Computed values

HSE06 hybrid DFT predicts that GaAlGeO5 in No. 12 has a theoretical bandgap of 5.20 eV.

HSE06 hybrid DFT gives LiYbCl3 in No. 63 a theoretical bandgap of 3.54 eV.

G0W0 with spin-orbit coupling gives BaIn4I6 in I4/mmm a theoretical bandgap of 2.76 eV.

HSE06 hybrid DFT predicts that α-BaCu2Se2 has a theoretical bandgap of 1.69 eV. In experiments on it, the band gap is 1.63 eV (diffuse reflectance).

GW (G₀W₀@r²SCAN) predicts that LiGeSbTe3 in No. 156 (start: r²SCAN) has a theoretical bandgap of 1.09 eV.

HSE06 hybrid DFT gives parapierrotite (TlSb5S8) a theoretical bandgap of 2.15 eV.

DD-r²SCANH with spin-orbit coupling gives CsAsTeO6 in No. 149 a theoretical bandgap of 6.71 eV.

an optimally tuned hybrid with spin-orbit coupling gives Te2SeO7 in No. 31 a theoretical bandgap of 5.27 eV.

HSE06 hybrid DFT predicts that CaZnSi in No. 216 has a theoretical bandgap of 1.05 eV.

HSE06+D3 predicts that CdSe in Fm-3m has a theoretical bandgap of 0.34 eV. As measured, CdSe (hexagonal, P63mc) has a band gap of 1.8 eV.

HSE06 hybrid DFT gives Na2TiSe2S in No. 15 a theoretical bandgap of 1.62 eV.

G0W0 with spin-orbit coupling predicts that Li2SrGeO4 in No. 121 has a theoretical bandgap of 7.17 eV.

r2SCAN meta-GGA predicts that ordered Mg0.125Hg0.625Cd0.25 in No. 38 (no spin) has a theoretical bandgap of 0.00 eV.

DD-r²SCANH with spin-orbit coupling predicts that scheelite-type LuVO4 has a theoretical bandgap of 4.82 eV. As measured, LuVO4 (I41/amd) has a band gap of 3.87 eV (luminescence excitation spectra).

HSE06 hybrid DFT gives ordered Cs0.75Rb0.25Ag in No. 229 a theoretical bandgap of 0.00 eV.

HSE06 hybrid DFT predicts that K2Sn2BiAs in No. 31 has a theoretical bandgap of 0.50 eV.

HSE06 hybrid DFT gives Rb2Na2BaP2 in No. 11 a theoretical bandgap of 1.37 eV.

HSE06 hybrid DFT predicts that RbH in Pm-3m has a theoretical bandgap of 3.32 eV. Experiment gives RbH (Fm-3m) an optical gap of 4.91 eV (at an unstated temperature, by optical transmission).

an optimally tuned hybrid with spin-orbit coupling gives ZnInAlS4 in No. 82 a theoretical bandgap of 3.96 eV.

HSE06 hybrid DFT gives TlAgTiTe3 in No. 11 a theoretical bandgap of 0.58 eV.

r²SCAN+rVV10 gives Rb6CdBr8F32 in No. 89 a theoretical bandgap of 3.23 eV.

HSE06 hybrid DFT gives SrAlTcO6 in P312 a theoretical bandgap of 2.46 eV.

HSE06 hybrid DFT predicts that α-BiBr in C2/m has a theoretical bandgap of 1.07 eV. Experimentally, it has a band gap of 0.22 eV (infrared absorption at room temperature).

HSE06+D3 predicts that PSI in P21/c has a theoretical bandgap of 2.77 eV.